Benchmark for Pr3ReO8 (P21/c)

Volume. In the lab it is 13.38 Å³/atom (diffraction) and 13.35 Å³/atom (diffraction). Calculations give 13.67 Å³/atom with DFT (r2SCAN).